First-principles data

TeI4 in I41/amd, on the r2SCAN+rVV10 structure by HLE17 -> theoretical Eg 1.71 eV
CdI2-type cobalt(II) bromide by HSE06 -> theoretical Eg 3.59 eV [observed: CoBr2 (P-3m1): band gap = 3.0 eV (film, 1 layer, scanning tunnelling spectroscopy)]
CsErZnSe3 in No. 63, on the r2SCAN+rVV10 structure by B3LYP (remark: 4f levels left out) -> theoretical Eg 3.48 eV [observed: optical gap = 2.56 eV (for the face normal to the 10.9 Å axis, at an unstated temperature, by optical absorption, on a single crystal)]
triclinic ruthenium tetraphosphide, on the r2SCAN structure by G0W0@r2SCAN -> theoretical Eg 1.63 eV [observed: band gap = 0.64 eV (h, triclinic, powder, 400 to 550 K, thermal gap, twice the resistivity activation energy, resistivity vs temperature)]
B2 thallium chloride, on the r2SCAN+rVV10 structure by LC-ωPBE -> theoretical Eg 7.09 eV [observed: band gap = 3.2 eV (cubic)]
BaCuTeF in No. 129 by HSE06 -> theoretical Eg 2.01 eV [observed: band gap = 2.3 eV (P4/nmm, 298 K, bulk)]
MnGeAs2 in I-42d, on the r2SCAN structure by LAK -> theoretical Eg 1.29 eV
rutile MgF2 in P42/mnm, on the r2SCAN structure by HISS -> theoretical Eg 10.80 eV [observed: optical gap = 11.8 eV (single crystal)]
SbTeI in C2/m, on the r2SCAN+rVV10 structure by LC-ωPBE -> theoretical Eg 5.07 eV [observed: SbTeI (phase not stated): optical gap = 1.28 eV (in the basal plane, light polarised E perpendicular to c)]
inverse spinel cobalt gallate in No. 74 by HSE06 -> theoretical Eg 2.62 eV [observed: CoGa2O4 (spinel, Fd-3m): optical gap = 3.55 eV (single crystal, ellipsometry)]
BiSeI in Pnma, on the r2SCAN+rVV10 structure by LC-ωPBE -> theoretical Eg 6.39 eV [observed: band gap = 1.32 eV (SbSI type)]
Ca3WO6 (tricalcium tungstate) in No. 14 by r2SCAN+rVV10 -> theoretical Eg 3.63 eV [observed: band gap = 3.6 eV (powder, diffuse reflectance)]